Calculated properties

Formula & Symmetry & System & Functional & Result & measured \\
\hline
Nb3TaCN3 & Pmm2 & - & PBEsol & N(E) within ~0.2 eV of E_F 0.472 states/eV per atom & - \\
Cd2AsBr & - & nanosheet & HSE06 & calculated band-gap energy 0.61 eV & - \\
nickel antimonate & P-31m & on the lattice of NiAs2O6 & SevenNet-0 (machine-learned potential) & Voigt–Reuss–Hill shear modulus 72.26 GPa; Young's modulus (Voigt–Reuss–Hill average) 199.7 GPa; C11 476.5 GPa; C12 343.2 GPa; C13 206.8 GPa; C33 277.9 GPa & - \\
sodium tantalate & R3c & - & LAK & volume per atom 12.0 Å^3/atom & NaTaO3 (Pnma): volume = 12.54 Å³/atom (diffraction) \\